Calculated properties

r2SCAN meta-GGA gives the magnesium scandium bismuth oxide Mg2ScBiO6 [R3] a formation energy per atom of -2.53 eV atom⁻¹.

vdW-DF-C09 predicts that the lead cadmium telluride PbCd4Te5 [R3m] has an electron effective mass of 0.15 m₀.

PET-OMat-S (machine-learned potential) predicts that IrCoNi2Al4 [I4mm] has a C44 of 121.8 GPa, a Hill-averaged Poisson ratio of 0.328, a longitudinal sound velocity v_l (polycrystalline) of 5.778 km s⁻¹, a v_t (polycrystal) of 2.922 km s⁻¹ and a Θ_D (elastic) of 420.5 K.

HSE06+D3 predicts that Bi6Se4S2Te3 [Cm] has a calculated min. direct gap of 1.571 eV.

AM05 gives the yttrium gold telluride YAuTe2 [P-3m1] a formation energy per atom of -0.76 eV atom⁻¹.

GGA-PBEsol predicts that the barium vanadium nickel arsenide BaVNiAs2 [I-4m2] (up-up-down spin configuration) has a total magnetic moment per atom of 0.07 μB per atom.

optB88-vdW predicts that RuIr6Ni intermetallic [P4/mmm] has an average DOS within approximately ±0.2 eV of the Fermi level of 1.030 states/eV per atom.

Measurements on unstrained ZrPo (P63/mmc) find a volume of 24.30 Å³/atom (diffraction). r2SCAN+SOC gives ZrPo [P6_3/mmc] (+0.5% strain applied along the [1-100] axis) an atomic volume of 26.2 A^3/atom.

HSE06 hybrid DFT predicts that the magnesium mercury zinc telluride Mg3Hg2ZnTe6 [Cm] has a calculated min. direct gap of 1.646 eV.

PBEsol+DMFT gives TiCo6Al6 intermetallic [Immm] (biaxially strained by +2% in the (001) plane, cell otherwise fixed) a max. long-lived d moment (PM state) of 0.468 μ_B, an instantaneous d-shell moment (maximum over sites) of 1.692 μ_B and a quasiparticle mass enhancement 1/Z of 1.630.

BEEF-vdW predicts that IrNiSi [P4/nmm] (at 3 GPa) has an average DOS within approximately ±0.2 eV of the Fermi level of 0.806 states/eV per atom.

As measured, unstrained LiTaO3 (R3c) has a smallest direct gap of 4.9 eV (298 K). r2SCAN0 predicts that ferroelectric LiTaO3 [R3c] (+2% strain applied along the [1-100] axis) has a calculated min. direct gap of 6.346 eV.

PBEsol+DMFT predicts that Fe3Pb2 [R-3m] has a max. long-lived d moment (PM state) of 1.804 μ_B, an instantaneous d-shell moment (maximum over sites) of 2.335 μ_B and a quasiparticle mass enhancement 1/Z of 4.657.

r2SCAN+SOC predicts that PtAg3 [I4/mmm] has a formation energy per atom of 0.01 eV atom⁻¹.

MACE-MPA-0 (machine-learned potential) predicts that the potassium indium bismuth iodide K2InBiI6 [R3] (remark: without LO-TO splitting) has an ω_max(Γ) of 102 cm⁻¹.

HSE06 hybrid DFT gives Ni5Au intermetallic [P4/mmm] (remark: doubtful: the run may have ended in a false, metastable or unconverged electronic or spin state) a total magnetic moment per atom of 0.76 μB per atom.